Crystal; Space group; Case; Functional; Remark; Result; observed
half-Heusler LiZnAs; F-43m; -1% biaxial strain in the (001) plane; DFT-PBEsol; -; volume per atom 16.7 Å^3/atom; -
fluorite-type CoSi2; Fm-3m; uniaxial strain ε = +2% along [110]; DFT (LDA); -; frequency of the lowest Γ-point optical mode (negative values denote imaginary frequencies) 325.5 1/cm; -
hexagonal TaW2N3; P-62m; -; MACE-MPA-0 (machine-learned potential); -; enthalpy of formation -0.51 eV/atom; -
cubic Li2CuGe; F-43m; -; PET-OMat-S (machine-learned potential); -; "G_VRH 42.05 GPa; aggregate Young's modulus Y (VRH) 102.8 GPa; single-crystal elastic constant C11 88.52 GPa; single-crystal elastic constant C12 48.42 GPa; single-crystal elastic constant C44 68.70 GPa; ν_VRH 0.223"; -
cubic ordered Cs0.25K0.75I; Pm-3m; -; DFT-PBE; -; enthalpy of formation -1.61 eV/atom; -
cubic PbCl2; Fm-3m; -; DFT-PBE; without LO-TO splitting; highest-frequency Γ mode without LO–TO splitting 167 1/cm; -
tetragonal Ga2AlN3; I-4m2; -; DFT-PBEsol; -; electron effective mass m* 0.21 m0; -
monoclinic AlBN2; Cm; -; DFT-PBEsol; -; electron effective mass m* 0.71 m0; -
cubic TaC; -; pressure: 8 GPa; DFT (r2SCAN); -; volume per atom 10.9 Å^3/atom; TaC (Fm-3m) at ambient pressure: volume = 11.04 Å³/atom (diffraction)
Sc3SnC; Pm-3m; -; DFT (LDA); -; mean density of states in a window of roughly ±0.2 eV centred on EF 0.475 states/eV per atom; -
3C-GaP; -; -; GW (G₀W₀@PBEsol); -; theoretical smallest valence-to-conduction band gap at the same k-point 2.735 eV; smallest direct gap = 2.74 eV (approximate)
rock-salt LaS; Fm-3m; -; DFT-PBEsol; -; volume per atom 24.4 Å^3/atom; volume = 25.08 Å³/atom (diffraction)